DFT results

Compound & Space group & System & experiment & Functional & Remark & Result \\
\hline
ordered W0.5Mo0.5SeS & P-6m2 & vanadium incorporated on the tungsten sublattice, 1 in 4 & W0.5Mo0.5SeS (alloy, P63/mmc): optical gap 1.74 eV (nanostructure, UV-Vis absorbance) & GFN1-xTB (tight binding) & doubtful: it relaxed to a cell whose proportions differ from the given one's by over 8% & computed widest gap near the Fermi level 0.480 eV; computed gap between filled and empty levels 0.000 eV \\
matlockite-type CaFBr & - & point defect V_Br⁰, 24-atom cell & - & HSE06@PBE & - & computed widest gap near the Fermi level 4.022 eV; computed gap between filled and empty levels 0.615 eV; net spin moment of the cell 1 μB; largest spin moment on one atom 0.024 μB \\
In4AlPAs4 & Cm & - & - & HSE06@PBE & - & computed widest gap near the Fermi level 0.768 eV; computed gap between filled and empty levels 0.768 eV \\
Si2CO6 & C2 & point defect N_C, 1 in 6 & - & r2SCAN+D4 & - & computed widest gap near the Fermi level 2.247 eV; computed gap between filled and empty levels 1.747 eV \\
Mg3BN3 & P63/mmc & point defect Si_B, 1 in 8 & - & AM05 & doubtful: the moment doesn't fit the electron count, so bands are partly filled on this k-mesh & computed widest gap near the Fermi level 0.704 eV; computed gap between filled and empty levels 0.000 eV \\
scrutinyite-type SnO2 & - & point defect F_O, 3.12% F & SnO2 (Pbcn): band gap 3.74 eV (film, optical transmission) & BLYP+D3 & - & computed widest gap near the Fermi level 0.936 eV; computed gap between filled and empty levels 0.000 eV \\
KCl & Immm & O substituting for Cl, under -1% of biaxial strain in the (110) plane, 1 in 16 & undoped KCl (Fm-3m): band gap 8.5 eV & PBE0 & doubtful & computed widest gap near the Fermi level 4.332 eV \\
rock-salt RbBr & Fm-3m & neutral H interstitial, 32-atom cell & undoped RbBr (rock salt, Fm-3m): band gap 7.2 eV (mostly low-temperature values) & DFT-PBEsol & - & computed widest gap near the Fermi level 2.018 eV; computed gap between filled and empty levels 2.018 eV \\
Pt3SSe5 & - & point defect Pt_Se⁰ (site 3 of 5) in a sheet, 27-atom cell & - & DFT (LDA) & - & computed widest gap near the Fermi level 1.267 eV; computed gap between filled and empty levels 1.267 eV \\
Zr2GeSiO8 & P-4m2 & Al substituting for Zr, 1 in 4 & - & DFT (LDA) & - & computed widest gap near the Fermi level 4.594 eV; computed gap between filled and empty levels 0.000 eV \\
cristobalite-type BPO4 & - & - & - & DFT (LDA) & - & computed widest gap near the Fermi level 7.334 eV; computed gap between filled and empty levels 7.334 eV \\
alpha-GeTe & - & point defect S_Te, 1 in 16 & undoped GeTe (R3m): optical gap 0.5 eV & PBE+rVV10L & - & computed widest gap near the Fermi level 0.356 eV; computed gap between filled and empty levels 0.356 eV \\
Hf2N2S & P-3m1 & - & - & DFT (LDA) & - & computed widest gap near the Fermi level 0.755 eV; computed gap between filled and empty levels 0.755 eV \\
InAl2Sb3 & P1 & point defect Mg_Al (site 2 of 4), 1 in 8 & - & DFT-PBE & - & computed widest gap near the Fermi level 0.457 eV; computed gap between filled and empty levels 0.000 eV \\
Sn2GeSeTe2 & P3m1 & neutral Sn vacancy (next to 6 Te), 24-atom cell & - & optB88-vdW & - & computed widest gap near the Fermi level 0.610 eV; computed gap between filled and empty levels 0.000 eV \\
ordered Si0.5Ge2.5N4 & I-4 & - & - & DFT-PBEsol & - & computed widest gap near the Fermi level 2.124 eV; computed gap between filled and empty levels 2.124 eV \\
VCoSi & F-43m & point defect Pd_Co, 25% Pd & - & DFT-r2SCAN & - & computed widest gap near the Fermi level 0.694 eV; computed gap between filled and empty levels 0.000 eV \\
Mg2Ga3AlO8 & Imm2 & Ge substituting for Ga (6-fold site), 1 in 6 & - & DFT-PBE & - & computed widest gap near the Fermi level 2.609 eV; computed gap between filled and empty levels 0.000 eV \\
2H-WS2 & P63/mmc & neutral H interstitial, 24-atom cell & undoped WS2 (P63/mmc): band gap 1.4 eV (indirect, bulk) & GFN1-xTB (tight binding) & doubtful: it relaxed to a cell whose proportions differ from the given one's by over 8% & computed widest gap near the Fermi level 1.081 eV; computed gap between filled and empty levels 0.000 eV \\
InGa4AlN6 & P3m1 & - & - & TPSS & - & computed widest gap near the Fermi level 0.719 eV; computed gap between filled and empty levels 0.719 eV \\
GeSi2N4 & P21/m & point defect C_N (site 1 of 4), 6.25% C & - & DFT-HSE06 & doubtful & computed widest gap near the Fermi level 2.054 eV \\
InGa2BP4 & Pmm2 & point defect Zn_Ga (site 2 of 2), 12.5% Zn & - & DFT-PBEsol & - & computed widest gap near the Fermi level 0.205 eV; computed gap between filled and empty levels 0.000 eV \\
MoSSe & Cm & point defect V_Mo⁰ (next to 2 S and 4 Se), 24-atom cell & MoSSe (Janus 1H monolayer, P3m1): optical gap 1.75 eV (monolayer, 77 K, photoluminescence) & PBE0 & - & computed widest gap near the Fermi level 0.875 eV; computed gap between filled and empty levels 0.875 eV \\
YScGaN3 & P3m1 & under -3% of biaxial strain in the (0001) plane & - & DFT-PBE & - & computed widest gap near the Fermi level 0.737 eV; computed gap between filled and empty levels 0.737 eV \\